Computed values

## Ni3Fe (Pmmm)
PBEsol results
total magnetic moment per atom: 1.10 μB per atom
measured: Ni3Fe (Pm-3m): saturation moment per atom = 1.183 μB (magnetic induction)

## Mn2Ag2AsS6 (C2/m), C2/m-ordered, unlike-pair fraction 56%
PBEsol results
remark: doubtful: the cells may differ in a second way, such as a distortion that only some of them made, so their differences needn't come from the stated change
total magnetic moment per atom: 0.45 μB per atom